DFT results

Within MACE-MPA-0 (machine-learned potential), Pb3ZrTi2O9 in Pm is found to have a volume of 15 Å³ per atom.
Within PBEsol, V3MoN2 in P3m1 is found to have a volume of 11 Å³ per atom.
Ga3AlAs3Sb in R3m (+1.2% biaxial strain in the (0001) plane) was studied in GFN1-xTB (tight binding), where its volume equals 25 Å³ per atom.
Within r2SCAN+rVV10, Sc3Pd2Ag in P4/mmm is found to have a volume of 18 Å³ per atom.
Within CAM-B3LYP, MgAu2SiSe4 in I-42m is found to have a volume of 25 Å³ per atom.
Cd4S2SeTe in Pmm2 was studied in HSE06, where its volume equals 29 Å³ per atom.
Within PET-OMat-S (machine-learned potential), Ir3Al3Si in R-3m is found to have a volume of 15 Å³ per atom.
scheelite-type samarium orthoarsenate (+1.6% biaxial strain in the (001) plane) was studied in PET-OMat-S (machine-learned potential), where its volume equals 13 Å³ per atom.
V2Ru in P-3m1 was studied in r2SCAN+rVV10, where its volume equals 13 Å³ per atom.
TaV3Ir2Co4 in Pmc2_1 was studied in r2SCAN, where its volume equals 13 Å³ per atom.
Within r2SCAN+D3(BJ)-ATM, Y5O in R-3m is found to have a volume of 26 Å³ per atom.
Ti2Cu3 in I4/mmm (-1% biaxial strain in the (001) plane) was studied in SevenNet-l3i5 (machine-learned potential), where its volume equals 14 Å³ per atom. Experimentally, unstrained Ti2Cu3 (I4/mmm) has a volume of 13.77 Å³/atom (diffraction).